First-principles data

Within SG4, trigonal CaSnTeO6 (space group P312, #149) (+3% strain along the [1-100] axis, no transverse cell relaxation) is found to have a m_h* (harmonic average over directions) of 3.566 m₀, a strain energy of 7.945 meV atom⁻¹ and an applied uniaxial stress (σ > 0 for tension) of 6.557 GPa.
monoclinic Ag2HgSiS3Te (space group Cm, #8) (under biaxial strain of +1% in the (010) plane) was studied in HSE06, where its lattice constant a equals 8.328 angstrom, its lattice parameter b equals 7.950 angstrom, its unit cell dimension c equals 7.220 angstrom, its ρ equals 5.585 g/cm³, its mean nearest-neighbour distance equals 2.353 angstrom and its smallest first-neighbour distance of silicon equals 2.134 angstrom.
Within r2SCAN, UBi (space group Fm-3m) is found to have an atomic volume of 35 Å3/atom. When it is measured, the volume is 32.22 Å³/atom (diffraction).
Within r2SCAN, rhombohedral MnCr2SiSe6 (space group R3, #146) ((0001)-plane biaxial strain: +2%, cell clamped out of plane) is found to have a net magnetization of 1.1 μB per atom.
Within PBEsol, hexagonal MnFe6Ge6 (space group P6/mmm, #191) (under uniaxial strain of -1% in the [11-20] direction) is found to have a net magnetization of 0.9 μB per atom.
tetragonal CsPb2F5 (space group I4/mmm, #139) was studied in vdW-DF3-opt2, where its calculated bandgap energy equals 3.6 eV.
tetragonal Hf2SnGeO8 (space group I-4m2, #119) (+2.25% [110]/[001] shear strain) was studied in HSE06, where its calculated bandgap energy equals 5.0 eV.
monoclinic Ca3In2As4 (space group C2/m, #12) was studied in PET-OMat-S (machine-learned potential), where its formation energy equals -0.7 eV per atom.
Within r2SCAN+D3(BJ), HgInBr4 (space group P-1) is found to have a ρ of 5.300 g/cm³, a mean nearest-neighbour distance of 2.534 angstrom, a lattice constant a of 6.783 angstrom, a lattice parameter b of 7.033 angstrom, a unit cell dimension c of 9.851 angstrom and a mean In-site bond distance (CN = 4) of 2.527 angstrom.
monoclinic Cd5HgS3Te3 (space group Cm, #8) ((001)-plane biaxial strain: +1.6%, cell clamped out of plane) was studied in r2SCAN (remark: doubtful: two programs disagree under PBEsol), where its strain energy equals 4.355 meV atom⁻¹.
orthorhombic TaWMo4RhIr (space group Pmm2, #25) was studied in MACE-MPA-0 (machine-learned potential), where its atomic volume equals 16 Å3/atom.
Within r2SCAN, C6H28N6S6Ge2 (space group P-1) is found to have a formation energy of -0.3 eV per atom.
Within r2SCAN, Sc6S2OSe6 (space group Imm2) (remark: doubtful) is found to have a m_h* (harmonic average over directions) of 3.911 m₀.
chalcopyrite ZnGeP2 (space group I-42d) (-0.5% biaxial strain in the (110) plane) was studied in revM06, where its calculated bandgap energy equals 3.2 eV. In the lab, unstrained ZnGeP2 (chalcopyrite, I-42d) shows a band gap of 2.2 eV (0 K, direct).
trigonal Ge2Ga2Te5 (space group P-3m1, #164) (under biaxial strain of -0.5% in the (0001) plane) was studied in r2SCAN+rVV10, where its lattice constant a equals 4.063 angstrom, its unit cell dimension c equals 16.84 angstrom, its ρ equals 6.364 g/cm³, its mean nearest-neighbour distance equals 2.809 angstrom, its smallest first-neighbour distance of germanium equals 2.876 angstrom and its d_max from Ge to its first coordination shell equals 2.944 angstrom.
rhombohedral CaPdCl6 (space group R-3m, #166) was studied in r2SCAN+D3(BJ), where its atomic volume equals 28 Å3/atom.